Relaxed structures from a DFT study of Pd on As's site in As2Se3 (C2/m)

They can include metastable forms and reference structures, such as a clean host or a free molecule. Learned potentials proposed many of the starting structures, and made any amorphous part.

A periodic cell (As19PdSe30, charge -1), relaxed in r2SCAN+rVV10:
50
Lattice="-0.8078 0 9.4708 6.8407 -9.333 0.0162 6.8407 9.333 0.0162" pbc="T T T"
Se 11.935 0.002 0.243
Se 5.015 -5.521 0.258
Se 4.909 -1.888 0.27
Se 4.909 1.893 0.27
Se 5.015 5.527 0.257
As 9.419 -3.725 1.288
As 9.42 3.729 1.29
As 9.547 0.001 1.357
As 2.663 -1.749 1.564
As 2.665 1.75 1.566
Se 7.141 -3.718 2.726
Se 7.231 0.003 2.692
Se 7.141 3.721 2.726
Se 3.86 0.002 2.865
Se 7.215 -7.612 3.1
Se 7.214 7.615 3.1
Se 3.48 -3.727 3.202
Se 10.383 -1.862 3.19
Se 10.382 1.866 3.192
Se 3.481 3.728 3.203
As 8.179 -1.877 4.109
As 8.179 1.88 4.109
As 8.106 -5.595 4.208
As 8.105 5.598 4.208
Pd 1.438 0.001 4.618
As 4.671 -1.83 5.31
As 4.665 1.833 5.308
As 4.768 -5.578 5.371
As 11.777 0.003 5.443
As 4.766 5.58 5.369
Se 2.343 -1.778 6.135
Se 2.34 1.782 6.136
Se 9.385 -3.674 6.235
Se 9.386 3.679 6.238
Se 9.507 0.002 6.304
Se 5.687 3.622 6.646
Se 5.688 -3.619 6.65
Se 5.67 0.003 6.658
Se 5.785 -7.419 6.806
Se 5.784 7.425 6.803
As 10.207 -1.836 8.161
As 10.205 1.839 8.162
As 3.21 -3.756 8.264
As 3.192 0 8.273
As 3.209 3.756 8.265
Se 7.76 -5.496 9.21
Se 7.836 -1.819 9.206
Se 7.837 1.822 9.203
Se 7.76 5.498 9.21
Se 0.937 0.001 9.277

A periodic cell (As19PdSe30, charge +1), relaxed in r2SCAN+rVV10 with forces of up to 0.12 eV/Å left:
50
Lattice="-0.8078 0 9.4708 6.8407 -9.333 0.0162 6.8407 9.333 0.0162" pbc="T T T"
Se 5.01 -1.825 0.201
Se 5.007 1.837 0.197
Se 4.96 -5.494 0.308
Se 4.955 5.502 0.31
Se 11.699 -0.004 0.35
As 9.399 0.006 1.136
As 2.529 -1.85 1.398
As 2.527 1.851 1.402
As 9.445 -3.756 1.464
As 9.445 3.764 1.458
Se 7.083 -3.793 2.818
Se 6.998 0.007 2.762
Se 7.069 3.807 2.782
Se 7.253 -7.627 2.98
Se 7.248 7.619 2.98
Se 4.665 0.014 3.15
Se 3.472 -3.786 3.196
Se 10.197 -1.831 3.167
Se 10.169 1.833 3.171
Se 3.476 3.783 3.194
As 8.139 -5.665 4.248
As 8.067 -2.044 4.245
As 8.009 2.021 4.195
As 8.129 5.654 4.239
Pd 1.538 -0.006 4.422
As 4.86 -1.774 5.24
As 4.857 1.775 5.238
As 4.809 -5.605 5.41
As 11.725 0.005 5.439
As 4.801 5.613 5.399
Se 2.5 -1.752 5.885
Se 2.497 1.745 5.88
Se 9.347 -3.682 6.229
Se 9.366 3.685 6.249
Se 9.443 0.006 6.306
Se 5.739 0.001 6.725
Se 5.793 -7.467 6.779
Se 5.655 -3.793 6.841
Se 5.644 3.815 6.839
Se 5.787 7.473 6.773
As 10.072 -1.88 8.114
As 10.077 1.896 8.112
As 3.291 -0.002 8.24
As 3.351 -3.711 8.266
As 3.349 3.709 8.276
Se 7.774 -1.925 9.087
Se 7.777 1.931 9.081
Se 0.911 -0.001 9.265
Se 7.743 -5.756 9.409
Se 7.746 5.758 9.399

A periodic cell (As19PdSe30, charge -3), relaxed in r2SCAN+rVV10 with forces of up to 0.14 eV/Å left:
50
Lattice="-0.8078 0 9.4708 6.8407 -9.333 0.0162 6.8407 9.333 0.0162" pbc="T T T"
Se 12.042 0.003 0.241
Se 5.133 -5.462 0.31
Se 5.131 5.471 0.309
Se 4.915 -1.804 0.422
Se 4.912 1.811 0.42
As 9.689 -3.757 1.227
As 9.761 0.004 1.24
As 9.691 3.763 1.229
As 2.581 -1.801 1.48
As 2.58 1.808 1.482
Se 6.892 -7.111 2.699
Se 6.895 7.115 2.701
Se 7.173 -3.547 2.824
Se 7.28 0.002 2.816
Se 7.176 3.554 2.824
Se 2.97 0.004 3.187
Se 3.439 -3.659 3.269
Se 10.561 -1.89 3.304
Se 10.559 1.894 3.306
Se 3.44 3.664 3.272
Pd 0.391 0.003 3.673
As 7.993 -5.503 4.096
As 7.994 5.508 4.101
As 8.29 -1.81 4.169
As 8.289 1.813 4.17
As 12.001 0.004 4.852
As 4.908 -5.571 5.372
As 4.909 5.575 5.37
As 4.733 -1.833 5.466
As 4.728 1.838 5.463
Se 9.519 -3.726 6.31
Se 2.489 -1.843 6.329
Se 2.486 1.848 6.332
Se 9.518 3.732 6.313
Se 9.31 0.002 6.5
Se 5.837 -7.466 6.62
Se 5.84 7.471 6.617
Se 5.822 -3.617 6.771
Se 5.822 3.621 6.768
Se 5.692 0.005 6.856
As 10.319 -1.755 7.96
As 10.315 1.76 7.961
As 3.357 -3.672 8.23
As 3.207 0.001 8.241
As 3.355 3.677 8.227
Se 7.883 -5.433 9.128
Se 7.883 5.436 9.132
Se 8.02 -1.834 9.226
Se 0.892 0.002 9.227
Se 8.016 1.839 9.226

A periodic cell (As19PdSe30, atomic moments summing to 0.7 μB), relaxed in r2SCAN+rVV10:
50
Lattice="-0.8078 0 9.4708 6.8407 -9.333 0.0162 6.8407 9.333 0.0162" pbc="T T T"
Se 5.016 -5.528 0.271
Se 4.955 -1.856 0.308
Se 11.873 0.001 0.284
Se 4.956 1.86 0.306
Se 5.016 5.535 0.271
As 9.443 -3.741 1.322
As 9.522 0.001 1.317
As 9.441 3.745 1.323
As 2.648 -1.795 1.49
As 2.649 1.797 1.492
Se 7.117 -3.756 2.701
Se 7.122 0.001 2.657
Se 7.115 3.759 2.701
Se 3.66 0.001 3.009
Se 7.219 -7.617 3.081
Se 7.217 7.621 3.082
Se 3.477 -3.733 3.186
Se 10.292 -1.858 3.191
Se 10.29 1.861 3.193
Se 3.481 3.736 3.186
As 8.066 -1.87 4.064
As 8.063 1.871 4.062
As 8.113 -5.597 4.195
As 8.11 5.6 4.195
Pd 1.55 0.001 4.558
As 4.779 -5.595 5.382
As 4.819 -1.841 5.358
As 11.647 0.003 5.405
As 4.813 1.845 5.356
As 4.777 5.599 5.381
Se 2.467 -1.788 6.104
Se 2.464 1.791 6.106
Se 9.396 -3.69 6.267
Se 9.423 0.002 6.324
Se 9.397 3.694 6.269
Se 5.725 -3.662 6.704
Se 5.752 0.003 6.733
Se 5.722 3.666 6.701
Se 5.782 -7.456 6.754
Se 5.78 7.461 6.752
As 10.166 -1.847 8.163
As 10.165 1.85 8.164
As 3.235 -3.755 8.271
As 3.256 0 8.291
As 3.235 3.754 8.273
Se 7.786 -5.547 9.222
Se 7.829 -1.852 9.176
Se 7.83 1.854 9.175
Se 7.785 5.548 9.221
Se 0.96 0.001 9.255

A periodic cell (As19PdSe30, charge -1), relaxed in r2SCAN+rVV10 with forces of up to 0.17 eV/Å left:
50
Lattice="-0.8078 0 9.4708 6.8407 -9.333 0.0162 6.8407 9.333 0.0162" pbc="T T T"
Se 4.942 1.786 0.159
Se 4.963 5.533 0.29
Se 5.082 -5.667 0.362
Se 11.84 -0.047 0.37
Se 5.137 -2.006 0.509
As 2.849 -1.887 1.339
As 9.523 -0.021 1.305
As 2.676 1.795 1.273
As 9.578 3.708 1.292
As 9.37 -3.755 1.417
Se 7.076 -3.678 2.708
Se 7.019 0.065 2.683
Se 7.049 3.756 2.666
Se 7.076 7.417 2.709
Se 7.101 -7.541 2.855
Se 10.21 -1.844 3.168
Se 3.518 -0.036 3.187
Se 10.246 1.856 3.249
Se 3.5 3.778 3.208
Se 3.444 -3.741 3.343
As 7.95 -1.896 4.046
As 7.982 1.878 4.045
As 1.251 -0.083 4.079
As 8.002 5.6 4.096
As 8.231 -5.819 4.341
As 4.747 1.978 5.171
As 4.836 -1.873 5.347
As 4.848 -5.551 5.407
As 11.677 0.014 5.447
As 4.778 5.642 5.417
Se 2.492 1.888 6.029
Se 9.366 -3.667 6.276
Se 9.451 0.013 6.332
Se 2.678 -1.771 6.431
Se 9.505 3.749 6.369
Se 5.902 -3.678 6.716
Se 5.734 3.724 6.684
Se 5.841 -7.475 6.764
Se 5.5 0.117 6.768
Se 5.774 7.469 6.803
Pd 3.387 0.018 8.028
As 10.207 1.894 8.146
As 10.135 -1.861 8.217
As 3.289 3.794 8.222
As 3.528 -3.695 8.321
Se 7.891 1.94 9.143
Se 7.787 -5.629 9.223
Se 7.812 -1.811 9.163
Se 1.192 -0.023 9.184
Se 7.992 5.606 9.17

A periodic cell (As19PdSe30, charge -1, atomic moments summing to 1.5 μB), relaxed in r2SCAN+rVV10:
50
Lattice="-0.8078 0 9.4708 6.8407 -9.333 0.0162 6.8407 9.333 0.0162" pbc="T T T"
Se 5.024 -5.594 0.333
Se 5.01 -1.835 0.27
Se 4.995 1.846 0.27
Se 5.005 5.59 0.333
Se 11.835 -0.007 0.367
As 9.503 -3.754 1.349
As 2.717 -1.821 1.29
As 9.518 0.002 1.319
As 2.704 1.814 1.299
As 9.536 3.753 1.332
Se 7.055 -3.769 2.726
Se 7.019 0.008 2.682
Se 7.063 3.776 2.721
Se 7.099 -7.467 2.825
Se 7.105 7.449 2.811
Se 3.498 -3.773 3.246
Se 10.225 -1.852 3.209
Se 3.505 -0.003 3.192
Se 10.238 1.852 3.208
Se 3.486 3.772 3.231
As 7.97 -1.88 4.045
As 7.98 1.885 4.04
As 1.277 -0.009 4.123
As 8.132 -5.655 4.196
As 8.127 5.636 4.179
As 4.821 -1.919 5.277
As 4.815 1.922 5.282
As 4.819 -5.608 5.408
As 4.807 5.608 5.417
As 11.681 -0.005 5.462
Se 2.605 1.838 6.243
Se 9.425 -3.693 6.311
Se 2.623 -1.841 6.259
Se 9.443 0.003 6.34
Se 9.444 3.698 6.321
Se 5.823 -3.715 6.721
Se 5.601 0.01 6.707
Se 5.807 3.717 6.732
Se 5.817 -7.478 6.79
Se 5.806 7.467 6.795
Pd 3.368 0.003 8.036
As 3.399 -3.723 8.222
As 10.159 -1.872 8.198
As 10.177 1.862 8.184
As 3.375 3.73 8.234
Se 7.865 -5.629 9.187
Se 7.845 -1.875 9.171
Se 1.056 -0.006 9.249
Se 7.863 1.883 9.168
Se 7.891 5.623 9.168

A periodic cell (As19PdSe30, charge +1), relaxed in r2SCAN+rVV10 with forces of up to 0.19 eV/Å left:
50
Lattice="-0.8078 0 9.4708 6.8407 -9.333 0.0162 6.8407 9.333 0.0162" pbc="T T T"
Se 5.003 -1.745 0.22
Se 5.004 1.745 0.219
Se 5.041 -5.563 0.336
Se 11.898 0.001 0.349
Se 5.045 5.562 0.332
As 9.554 -3.727 1.298
As 2.72 -1.85 1.324
As 2.722 1.852 1.325
As 9.55 3.73 1.3
As 9.598 0.003 1.353
Se 7.058 -7.455 2.699
Se 7.038 -3.744 2.71
Se 7.072 -0.002 2.716
Se 7.033 3.741 2.705
Se 7.055 7.456 2.697
Se 3.42 -0.003 3.233
Se 3.452 -3.734 3.286
Se 10.267 -1.884 3.265
Se 10.263 1.883 3.262
Se 3.458 3.728 3.295
As 1.158 -0.002 4.037
As 8.029 -5.631 4.091
As 8.008 -1.884 4.071
As 8.003 1.881 4.068
As 8.025 5.628 4.085
As 4.798 -1.943 5.298
As 4.796 1.94 5.293
As 4.819 -5.616 5.412
As 11.662 0 5.443
As 4.814 5.615 5.407
Se 9.434 -3.73 6.355
Se 2.609 -1.789 6.357
Se 9.448 0.001 6.387
Se 2.609 1.785 6.358
Se 9.437 3.731 6.356
Se 5.81 -3.716 6.73
Se 5.808 3.713 6.724
Se 5.8 -7.47 6.787
Se 5.552 -0.004 6.784
Se 5.798 7.47 6.783
Pd 3.364 -0.001 8.012
As 3.383 -3.759 8.178
As 10.221 -1.861 8.187
As 10.221 1.861 8.188
As 3.385 3.758 8.176
Se 7.893 -5.615 9.183
Se 7.895 -1.866 9.221
Se 1.147 0 9.183
Se 7.894 1.859 9.218
Se 7.891 5.612 9.18

A periodic cell (As19PdSe30, charge -3), relaxed in r2SCAN+rVV10:
50
Lattice="-0.8078 0 9.4708 6.8407 -9.333 0.0162 6.8407 9.333 0.0162" pbc="T T T"
Se 5.015 -1.826 0.06
Se 4.944 -5.541 0.212
Se 11.884 0.058 0.272
Se 5.103 5.68 0.308
Se 5.156 2.029 0.435
As 2.781 -1.81 1.292
As 2.856 1.885 1.251
As 9.376 3.742 1.322
As 9.686 -3.585 1.45
As 9.56 -0.138 1.523
Se 7.041 -3.862 2.715
Se 7.061 -0.151 2.669
Se 7.086 3.622 2.696
Se 7.173 -7.447 2.78
Se 7.272 7.602 2.871
Se 10.427 -1.861 3.077
Se 3.614 -3.735 3.233
Se 3.706 -0.007 3.175
Se 10.267 1.817 3.203
Se 3.552 3.73 3.364
As 8.079 -5.647 4.138
As 8.001 1.973 4.069
As 7.448 -1.936 4.239
As 1.486 0.014 4.182
As 8.36 5.877 4.44
As 5.025 -1.924 5.094
As 4.722 -5.629 5.294
As 4.895 1.94 5.256
As 11.484 -0.005 5.439
As 4.726 5.595 5.388
Se 2.222 -1.913 6.183
Se 9.315 3.699 6.183
Se 9.394 -3.747 6.378
Se 9.252 -0.031 6.392
Se 2.764 1.745 6.354
Se 5.894 3.782 6.64
Se 5.706 -7.498 6.688
Se 5.722 -3.781 6.66
Se 5.644 -0.081 6.703
Se 5.676 7.535 6.767
Pd 3.476 -0.07 7.92
As 3.246 -3.743 8.084
As 10.151 -1.839 8.149
As 10.086 1.84 8.255
As 3.487 3.733 8.309
Se 7.997 -5.72 9.137
Se 1.299 0.002 9.145
Se 7.802 1.912 9.208
Se 7.792 5.64 9.25
Se 7.85 -1.962 9.26

A periodic cell (As19PdSe30, charge -3, atomic moments summing to 1.5 μB), relaxed in r2SCAN+rVV10:
50
Lattice="-0.8078 0 9.4708 6.8407 -9.333 0.0162 6.8407 9.333 0.0162" pbc="T T T"
Se 5.021 -1.872 0.159
Se 5.064 1.821 0.194
Se 5.002 -5.599 0.281
Se 11.892 0.015 0.319
Se 5.076 5.58 0.287
As 2.751 1.849 1.18
As 2.791 -1.819 1.342
As 9.398 3.707 1.305
As 9.673 -3.604 1.46
As 9.623 -0.144 1.472
Se 7.066 -3.832 2.735
Se 7.021 -0.09 2.659
Se 7.066 3.614 2.654
Se 7.196 -7.435 2.843
Se 10.438 -1.884 3.035
Se 7.26 7.534 2.981
Se 3.683 0.007 3.177
Se 3.636 -3.721 3.312
Se 10.246 1.783 3.273
Se 3.588 3.778 3.285
As 7.936 1.867 4.002
As 8.185 -5.629 4.197
As 7.392 -1.91 4.238
As 1.47 0.062 4.175
As 8.408 5.884 4.499
As 4.982 -1.898 5.092
As 4.883 1.957 5.216
As 4.755 -5.623 5.307
As 11.541 0.01 5.434
As 4.751 5.631 5.376
Se 2.691 1.841 6.196
Se 9.38 -3.714 6.34
Se 9.39 3.683 6.25
Se 2.227 -1.873 6.393
Se 9.326 -0.026 6.384
Se 5.737 -3.738 6.639
Se 5.66 -0.003 6.636
Se 5.849 3.789 6.635
Se 5.766 -7.503 6.707
Se 5.692 7.505 6.786
Pd 3.433 -0.017 7.926
As 3.28 -3.698 8.095
As 10.149 -1.834 8.128
As 3.402 3.745 8.219
As 10.18 1.89 8.285
Se 7.913 -5.744 9.084
Se 7.864 -1.905 9.247
Se 1.149 -0.034 9.227
Se 7.842 1.947 9.179
Se 7.834 5.612 9.264

A periodic cell (As19PdSe30, charge -2, atomic moments summing to 0.8 μB), relaxed in r2SCAN+rVV10:
50
Lattice="-0.8078 0 9.4708 6.8407 -9.333 0.0162 6.8407 9.333 0.0162" pbc="T T T"
Se 5.015 -1.816 0.051
Se 4.958 -5.574 0.262
Se 11.9 0.034 0.305
Se 5.115 1.876 0.274
Se 5.09 5.616 0.32
As 2.817 1.872 1.227
As 2.793 -1.833 1.286
As 9.409 3.73 1.288
As 9.689 -3.586 1.453
As 9.629 -0.127 1.519
Se 7.031 -3.819 2.738
Se 7.042 -0.115 2.659
Se 7.031 3.618 2.679
Se 7.189 -7.439 2.792
Se 7.278 7.559 2.886
Se 10.424 -1.875 3.087
Se 3.685 0 3.188
Se 3.632 -3.722 3.267
Se 10.246 1.817 3.251
Se 3.574 3.74 3.336
As 7.937 1.889 4.019
As 8.119 -5.627 4.15
As 1.465 0.039 4.154
As 7.439 -1.91 4.253
As 8.383 5.863 4.411
As 5.011 -1.906 5.116
As 4.867 1.972 5.222
As 4.749 -5.634 5.324
As 11.51 -0.001 5.442
As 4.74 5.612 5.389
Se 9.35 3.677 6.224
Se 2.248 -1.907 6.3
Se 2.714 1.774 6.304
Se 9.386 -3.734 6.38
Se 9.288 -0.04 6.42
Se 5.862 3.786 6.644
Se 5.74 -7.503 6.708
Se 5.732 -3.759 6.679
Se 5.624 -0.037 6.697
Se 5.695 7.517 6.768
Pd 3.438 -0.024 7.921
As 3.257 -3.736 8.034
As 10.156 -1.833 8.155
As 3.433 3.763 8.247
As 10.143 1.862 8.267
Se 7.961 -5.726 9.136
Se 1.241 -0.003 9.158
Se 7.84 1.92 9.213
Se 7.814 5.633 9.242
Se 7.872 -1.924 9.267

A periodic cell (As19PdSe30, atomic moments summing to 0.8 μB), relaxed in r2SCAN+rVV10 with forces of up to 0.15 eV/Å left:
50
Lattice="-0.8078 0 9.4708 6.8407 -9.333 0.0162 6.8407 9.333 0.0162" pbc="T T T"
Se 4.965 1.78 0.177
Se 4.977 5.539 0.301
Se 5.075 -5.623 0.361
Se 5.097 -1.869 0.366
Se 11.87 -0.031 0.371
As 9.453 -3.744 1.339
As 2.799 -1.87 1.345
As 9.564 -0.012 1.33
As 2.704 1.828 1.297
As 9.581 3.717 1.298
Se 7.031 -3.738 2.707
Se 7.028 0.036 2.673
Se 7.052 3.759 2.688
Se 7.093 7.437 2.717
Se 7.086 -7.494 2.811
Se 10.208 -1.866 3.209
Se 3.487 -0.013 3.218
Se 3.491 3.77 3.222
Se 3.466 -3.745 3.328
Se 10.243 1.863 3.265
As 7.941 -1.879 4.03
As 7.977 1.88 4.048
As 1.233 -0.034 4.085
As 8.029 5.616 4.1
As 8.147 -5.702 4.21
As 4.738 1.961 5.23
As 4.822 -1.912 5.317
As 4.841 -5.594 5.408
As 4.793 5.632 5.415
As 11.677 0.002 5.45
Se 2.51 1.882 6.15
Se 9.394 -3.679 6.311
Se 2.654 -1.795 6.402
Se 9.454 0.014 6.368
Se 9.486 3.733 6.377
Se 5.867 -3.702 6.716
Se 5.743 3.725 6.71
Se 5.83 -7.484 6.775
Se 5.517 0.067 6.768
Se 5.785 7.466 6.804
Pd 3.377 -0.011 8.033
As 10.178 -1.86 8.206
As 10.217 1.871 8.169
As 3.305 3.774 8.17
As 3.476 -3.736 8.252
Se 7.819 -5.633 9.194
Se 7.846 -1.841 9.192
Se 1.176 -0.03 9.203
Se 7.899 1.901 9.178
Se 7.963 5.609 9.181

A periodic cell (As19PdSe30, charge -5), relaxed in r2SCAN+rVV10:
50
Lattice="-0.8078 0 9.4708 6.8407 -9.333 0.0162 6.8407 9.333 0.0162" pbc="T T T"
Se 5.077 -5.625 0.251
Se 4.923 -2.01 0.259
Se 11.823 -0.012 0.342
Se 4.955 5.634 0.357
As 2.589 -1.863 1.15
As 2.815 1.629 1.191
As 9.44 -3.771 1.304
As 9.52 0.129 1.45
As 9.507 3.62 1.59
Se 7.067 3.766 2.535
Se 6.925 0.041 2.564
Se 6.982 -3.705 2.72
Se 7.253 -7.441 2.937
Se 10.392 1.843 3.049
Se 7.106 7.476 3
Se 3.614 -0.063 3.095
Se 10.117 -1.795 3.218
Se 3.615 3.764 3.258
Se 3.551 -3.752 3.352
As 7.803 -1.882 3.975
As 7.47 1.951 4.031
As 1.407 -0.001 4.11
As 8.39 -5.835 4.501
As 8.287 5.814 4.456
As 5.176 2.014 5.026
As 4.677 5.703 5.25
As 4.691 -5.597 5.367
As 11.666 -0.026 5.499
As 4.795 -1.755 5.904
Se 2.378 -1.902 6.223
Se 9.325 -3.675 6.262
Se 9.435 -0.007 6.291
Se 2.343 1.85 6.291
Se 9.305 3.633 6.31
Se 5.769 3.895 6.494
Se 6.311 0.586 6.602
Se 5.721 -7.469 6.79
Se 5.761 -3.906 6.782
Se 5.779 7.45 6.785
Pd 4.556 -0.405 7.907
As 3.197 3.517 7.945
As 10.15 1.833 8.193
As 3.274 -3.906 8.285
As 10.132 -1.917 8.3
Se 7.842 -5.675 9.173
Se 7.806 -1.963 9.165
Se 7.777 5.601 9.162
Se 0.917 -0.047 9.262
Se 7.831 1.941 9.255
Se 4.185 1.66 9.444

A periodic cell (As19PdSe30, charge -4, atomic moments summing to 0.7 μB), relaxed in r2SCAN+rVV10:
50
Lattice="-0.8078 0 9.4708 6.8407 -9.333 0.0162 6.8407 9.333 0.0162" pbc="T T T"
Se 5.043 -5.641 0.323
Se 4.933 -2.002 0.276
Se 4.94 5.602 0.336
Se 11.791 -0.028 0.406
As 2.592 -1.85 1.179
As 2.802 1.629 1.173
As 9.44 -3.787 1.313
As 9.466 0.062 1.399
As 9.48 3.652 1.571
Se 6.881 0.009 2.546
Se 7.028 3.747 2.511
Se 6.983 -3.746 2.722
Se 7.213 -7.438 2.904
Se 7.113 7.461 2.997
Se 3.576 -0.051 3.124
Se 10.23 1.815 3.119
Se 10.082 -1.818 3.188
Se 3.593 3.8 3.203
Se 3.547 -3.761 3.343
As 7.534 1.933 3.942
As 7.78 -1.897 3.97
As 1.357 0.015 4.117
As 8.367 -5.807 4.426
As 8.297 5.822 4.471
As 5.138 2.085 5.059
As 4.71 5.751 5.285
As 4.759 -5.603 5.381
As 11.725 -0.003 5.513
As 4.79 -1.774 5.931
Se 2.366 -1.923 6.235
Se 2.527 1.872 6.179
Se 9.345 -3.661 6.27
Se 9.476 0.004 6.286
Se 9.366 3.611 6.301
Se 5.807 3.934 6.516
Se 6.262 0.598 6.558
Se 5.806 -7.477 6.804
Se 5.758 -3.914 6.837
Se 5.789 7.458 6.817
Pd 4.572 -0.405 7.929
As 3.254 3.571 7.994
As 10.141 1.829 8.219
As 3.278 -3.902 8.321
As 10.109 -1.903 8.279
Se 7.859 -5.701 9.113
Se 7.793 -1.931 9.148
Se 7.84 1.935 9.215
Se 7.78 5.579 9.199
Se 0.92 -0.064 9.255
Se 4.192 1.66 9.46

A periodic cell (As19PdSe30, charge -1), relaxed in r2SCAN+rVV10:
50
Lattice="-0.8078 0 9.4708 6.8407 -9.333 0.0162 6.8407 9.333 0.0162" pbc="T T T"
Se 4.984 -1.841 0.244
Se 4.985 1.845 0.243
Se 5.028 -5.458 0.312
Se 11.858 0.003 0.291
Se 5.027 5.464 0.313
As 9.535 -3.664 1.296
As 9.543 0.002 1.281
As 9.536 3.671 1.3
As 2.679 -1.796 1.492
As 2.684 1.797 1.502
Se 7.076 0.002 2.631
Se 7.098 -3.714 2.71
Se 7.097 3.72 2.706
Se 7.22 -7.531 2.964
Se 7.218 7.536 2.964
Se 10.286 -1.799 3.144
Se 3.623 0.003 3.096
Se 10.284 1.806 3.147
Se 3.486 -3.778 3.239
Se 3.487 3.782 3.242
As 8.046 -1.842 4.022
As 8.041 1.848 4.02
As 8.101 -5.53 4.178
As 8.101 5.536 4.176
Pd 1.395 0.002 4.514
As 4.7 -1.86 5.257
As 4.693 1.866 5.252
As 4.855 -5.627 5.393
As 12.696 0.004 5.374
As 4.853 5.631 5.392
Se 2.37 -1.798 6.081
Se 2.368 1.802 6.083
Se 9.44 -3.626 6.213
Se 9.442 3.633 6.217
Se 9.532 0.003 6.352
Se 5.718 -3.662 6.641
Se 5.717 3.668 6.636
Se 5.623 0.003 6.653
Se 5.959 -7.418 6.896
Se 5.958 7.426 6.893
As 10.135 -1.718 8.009
As 10.134 1.725 8.014
As 3.243 -3.758 8.278
As 3.27 0.001 8.252
As 3.241 3.759 8.283
Se 7.854 -1.879 9.116
Se 7.854 1.885 9.114
Se 7.813 -5.556 9.252
Se 0.939 0.002 9.338
Se 7.814 5.562 9.251

A periodic cell (As19PdSe30, charge -3), relaxed in r2SCAN+rVV10 with forces of up to 0.13 eV/Å left:
50
Lattice="-0.8078 0 9.4708 6.8407 -9.333 0.0162 6.8407 9.333 0.0162" pbc="T T T"
Se 5.067 -5.479 0.294
Se 4.972 -1.823 0.326
Se 11.935 -0.005 0.296
Se 4.98 1.843 0.299
Se 5.094 5.485 0.359
As 9.604 3.738 1.174
As 9.654 -3.696 1.294
As 9.674 0.034 1.296
As 2.563 1.863 1.366
As 2.681 -1.731 1.501
Se 7.017 -7.265 2.696
Se 7.081 -3.589 2.722
Se 7.143 0.001 2.705
Se 7.085 3.623 2.736
Se 7.012 7.277 2.784
Se 3.286 0.022 3.142
Se 10.38 -1.854 3.195
Se 10.38 1.834 3.161
Se 3.454 -3.72 3.312
Se 3.399 3.719 3.28
As 7.951 -5.525 4.051
As 8.123 -1.828 4.075
Pd 0.845 0.034 4.067
As 8.14 1.841 4.058
As 7.975 5.528 4.085
As 12.371 0.005 5.096
As 4.857 -5.571 5.315
As 4.604 -1.865 5.286
As 4.714 1.86 5.4
As 4.836 5.613 5.364
Se 9.488 3.658 6.24
Se 9.453 -3.675 6.27
Se 2.416 -1.83 6.278
Se 2.482 1.845 6.286
Se 9.348 -0.008 6.458
Se 5.766 -3.661 6.611
Se 5.894 -7.49 6.7
Se 5.785 3.703 6.709
Se 5.877 7.485 6.709
Se 5.631 -0.017 6.763
As 10.16 -1.745 8.01
As 10.23 1.75 7.958
As 3.3 -3.662 8.232
As 3.256 0.029 8.154
As 3.359 3.705 8.252
Se 7.85 5.507 9.1
Se 7.865 -5.549 9.174
Se 7.92 -1.897 9.174
Se 7.95 1.875 9.16
Se 0.908 0.011 9.266

A periodic cell (As39PdSe60, charge +1), relaxed in r2SCAN+rVV10:
100
Lattice="-13.6814 0 -0.0324 -6.0329 9.333 -9.487 -6.0329 -9.333 -9.487" pbc="T T T"
Se -13.993 -0.005 -18.511
As -16.302 0.008 -17.784
Se -18.815 0.02 -16.263
Se -11.532 -1.72 -15.97
Se -11.539 1.718 -15.972
Se -15.469 -1.863 -15.841
Se -15.538 1.857 -15.836
Se -21.188 0.025 -15.719
As -10.693 -3.731 -14.769
As -17.703 2.003 -14.774
As -10.721 3.743 -14.77
As -17.567 -2.056 -14.673
Pd -10.414 0 -14.514
As -14.126 -3.689 -13.683
As -20.797 -1.819 -13.725
As -20.815 1.818 -13.707
As -14.144 3.691 -13.666
As -14.075 0.005 -13.635
Se -9.47 -1.747 -12.998
Se -9.486 1.738 -12.987
Se -16.408 -3.727 -12.823
Se -16.396 3.723 -12.785
Se -16.328 0.008 -12.705
Se -9.453 -5.674 -12.627
Se -9.455 5.674 -12.627
Se -13.198 -5.548 -12.258
Se -13.113 -1.871 -12.285
Se -19.897 -0.002 -12.251
Se -13.115 1.874 -12.272
Se -13.188 5.561 -12.256
Se -19.947 -3.819 -12.114
Se -19.942 3.835 -12.092
As -8.753 -7.474 -10.823
As -15.512 -5.657 -10.766
As -15.623 -1.857 -10.826
As -8.719 -0.001 -10.794
As -15.616 1.878 -10.834
As -15.507 5.642 -10.783
As -8.754 7.465 -10.819
As -8.692 -3.781 -10.73
As -8.69 3.781 -10.728
Se -11.074 -7.453 -9.906
Se -17.932 -1.923 -9.858
Se -11.079 -0.002 -9.88
Se -17.924 1.929 -9.85
Se -11.07 7.436 -9.899
Se -11.105 -3.717 -9.804
Se -11.105 3.721 -9.788
Se -17.909 -5.775 -9.631
Se -17.902 5.775 -9.63
Se -14.568 -7.429 -9.323
Se -14.558 7.441 -9.324
Se -14.683 -3.746 -9.198
Se -7.878 -1.829 -9.2
Se -14.751 -0.004 -9.237
Se -7.874 1.831 -9.204
Se -14.676 3.75 -9.198
Se -7.884 5.51 -9.156
Se -7.887 -5.514 -9.149
As -10.266 -5.566 -8.164
As -10.265 -1.866 -8.218
As -17.098 0.007 -8.234
As -10.266 1.867 -8.218
As -10.259 5.567 -8.153
As -17.018 -7.471 -8.11
As -17.004 -3.733 -8.14
As -16.997 3.744 -8.138
As -16.998 7.471 -8.119
Se -12.652 -1.836 -6.785
Se -5.851 0.002 -6.799
Se -12.649 1.829 -6.789
Se -12.659 -5.537 -6.72
Se -5.782 -3.768 -6.741
Se -5.771 3.774 -6.739
Se -12.622 5.553 -6.658
Se -9.434 -3.726 -6.384
Se -16.289 -1.822 -6.39
Se -16.281 1.816 -6.394
Se -9.424 3.711 -6.379
Se -16.154 -5.508 -6.292
Se -9.414 -0.005 -6.318
Se -16.126 5.503 -6.297
As -11.643 -3.664 -5.377
As -4.853 -1.865 -5.429
As -11.638 -0.003 -5.385
As -4.847 1.871 -5.431
As -11.633 3.645 -5.368
As -8.124 -1.864 -4.175
As -8.134 1.862 -4.174
As -14.795 -0.004 -4.051
As -14.823 -3.72 -4.035
As -14.823 3.717 -4.042
Se -10.325 -1.866 -3.228
Se -10.332 1.861 -3.223
Se -3.398 0 -3.126
Se -7.111 0.003 -2.799
Se -13.845 -1.826 -2.674
Se -13.854 1.821 -2.669
As -9.479 -0.007 -1.329
Se -11.841 -0.007 -0.184
